r2SCAN+rVV10 run on orthorhombic ThMoSi₂ (011) surface (Pnma) finished: work function = 3.19 eV
r2SCAN+U+rVV10 run on monoclinic Ba₂V₃O₉ (P2₁) finished: computed band gap = 1.73 eV
hybrid DFT (HSE06) run on monoclinic Ba₅CaTa₃₆O₉₆ (C2) finished: computed band gap with spin-orbit coupling = 3.80 eV
DFT (r2SCAN) run on tetragonal SrAu₃Ge (P4/nmm) finished: energy of formation = -0.56 eV/atom
hybrid DFT (HSE06) run on monoclinic Zn₃In₂Te₆ (C2) finished: computed band gap = 1.61 eV
r2SCAN+rVV10 run on tetragonal La₁₆FeCu₁₅Sb₃₂ (I4̄2m) finished: net moment = 0.00 μB/atom
DFT (r2SCAN) run on hexagonal Zr₅Pb₃Si (P6₃/mcm) finished: energy of formation = -0.57 eV/atom
r2SCAN+rVV10 run on K3SnTe3 (P21/c) finished: elongation of the equilibrium shape = 1.1, flatness of the equilibrium shape = 1.02, share of the equilibrium shape on its main form of face = 32 %, mean surface energy of the equilibrium shape = 0.28 J/m², formation energy of a 5 nm particle = -0.897 eV per atom, sphericity of the equilibrium shape = 0.914
DFT (r2SCAN) run on Mn3Ni20P6 (Fm-3m) finished: volume = 11.3 Å³/atom
DFT (r2SCAN) run on tetragonal Sr₂Nb₈O₁₁ (I4/mmm), helium at an interstitial site finished: binding energy of one added He atom = -1.27 eV, volume that one added He atom takes up = 4.3 Å³, change of the cell's net moment with one He atom added = 0.00 μB
hybrid DFT (HSE06) run on triclinic La₂CuInW₄O₁₆ (P1) finished: computed least direct gap = 2.76 eV, computed band gap with spin-orbit coupling = 2.65 eV, density = 6.95 g/cm³, energy above competing phases = 74 meV/atom
hybrid DFT (HSE06) run on orthorhombic Y₂Ti₃O₉ (Pnma) finished: computed band gap = 3.93 eV
r2SCANh run on Ag3BiSe4 (C2/m) finished: volume = 23.3 Å³/atom
r2SCAN+rVV10 run on hexagonal Zr₂NiAs₂ (P6₃/mmc) finished: shear modulus = 76 GPa, Young's modulus = 195 GPa
r2SCAN+rVV10 run on tetragonal Hf₃Al₂ (P4₂/mnm) finished: bulk modulus = 124 GPa
r2SCAN+rVV10 run on rhombohedral CrF₃ (R3̄c) finished: shear modulus = 49 GPa, Young's modulus = 111 GPa
r2SCAN+rVV10 run on monoclinic Pb₂Ti₃O₈ (C2/m) finished: density = 6.43 g/cm³, energy above competing phases = 39 meV/atom, cohesive energy = 6.11 eV/atom
hybrid DFT (HSE06) run on tetragonal BeCdSi₂P₄ (I4̄) finished: computed least direct gap = 2.05 eV
HSE06+D3 run on orthorhombic SmAsTe (Pnma) (remark: 4f levels left out) finished: computed band gap = 0.42 eV
DD-r2SCANH with spin-orbit coupling run on monoclinic Lu₂Zr₂O₇ (C2/m) finished: excess of the least direct gap over the band gap by DD-r2SCANH = 0.12 eV
DFT (r2SCAN) run on Al (Fm-3m) finished: energy of formation = 0.00 eV/atom
hybrid DFT (HSE06) run on HgSnSbP (Cc) finished: computed band gap = 0.00 eV
r2SCAN, harmonic run on cubic ZnSc₂Se₄ (Fd3̄m) finished: lowest optical phonon at Γ (negative if imaginary) by r2SCAN = 75 cm⁻¹, highest phonon at Γ without the LO shift by r2SCAN = 308 cm⁻¹, lowest phonon among the waves that double the cell (negative if imaginary) by r2SCAN = 48 cm⁻¹, most imaginary phonon (negative, or 0 if there is none) by r2SCAN = 0 cm⁻¹, top of the phonon spectrum by r2SCAN = 309 cm⁻¹, mean phonon frequency by r2SCAN = 159 cm⁻¹
DFT (r2SCAN) run on trigonal Ca₃ZrTi₂(BO₃)₆ (P3̄) finished: shear modulus = 63 GPa, Young's modulus = 162 GPa
DFT (r2SCAN) run on orthorhombic Sr₃P₄ (111) surface (Fdd2) finished: surface energy = 0.63 J/m2
DFT (r2SCAN) run on hexagonal Ti₆BeTe₂ (P6̄2m) finished: shear modulus = 68 GPa, Young's modulus = 171 GPa
r2SCAN+rVV10 run on BaCaTi2O6 (Amm2), (010) surface finished: ionization energy = 6.27 eV
DFT (r2SCAN) run on tetragonal Lu₂Ag₂Sn (201) surface (P4/mbm) finished: work function = 3.64 eV
hybrid DFT (HSE06) run on chalcopyrite ZnSiP2 (I-42d) finished: net moment = 0.00 μB/atom
DFT (r2SCAN) run on cubic ZnBe₃Te₄ (P4̄3m) finished: energy of formation = -0.47 eV/atom
DFT (r2SCAN) run on monoclinic NiPtSi₂ (P2₁/m), fluorine at an interstitial site finished: binding energy of one added F atom = 0.51 eV, volume that one added F atom takes up = 15.3 Å³, change of the cell's net moment with one F atom added = 0.00 μB
DFT (r2SCAN) run on monoclinic Pb₇Bi₄Se₁₃ (C2/m) finished: volume = 29.8 Å³/atom; vs expt.: volume = 28.43 Å³/atom (100 K, diffraction)